Computed values

| crystal | space group | system | theory | result | measured |
|---|---|---|---|---|---|
| CN₃₆Sc₃₀Ta₆ | Cm | without spin polarization | r2SCAN | density 6.03 g/cm³; cohesive energy 6.76 eV/atom; states at Fermi level 0.173 per eV per atom | - |
| Pt₃U | Pm3̄m | - | r2SCAN | net magnetic moment 0.55 μB/atom | - |
| In2SbAs | P-4m2 | - | HSE06 | computed least direct gap 0.14 eV; computed band gap with spin-orbit coupling 0.00 eV | InAs0.50Sb0.50 (alloy, zinc blende, F-43m): band gap 0.11 eV (film, 5 K, magneto-infrared transmission) |
| Ca2Zn5Si | Cmcm | (130) surface | r2SCAN | surface energy 1.01 J/m2 | - |
| pyrite-type CdO₂ | - | - | derived from HSE06, and from the study of doping limits (r²SCAN, against HSE06's band edges) | span between the two doping limits 2.70 eV | - |
| BaBiCaGdO₆ | P1̄ | - | r2SCAN | volume 15.2 Å³/atom | - |
| BaHf7IrO16 | P1 | - | r²SCAN0 | volume 12.7 Å³/atom | - |
| Au₂GeHgSSe₃ | Cm | - | HSE06+D3 | volume 23.7 Å³/atom | - |
| FeCo4 | I4/m | (121) surface | r2SCAN | surface energy 2.53 J/m2 | - |
| Sc5SiTe5 | C2/m | - | r2SCAN | shear modulus 39 GPa; Young's modulus 95 GPa | - |
| BiDy₃O₃ | C2/m | - | r²SCAN+rVV10 | volume 18.5 Å³/atom | - |
| BiNiO₄ | I4₁md | - | r2SCAN | volume 11.6 Å³/atom | - |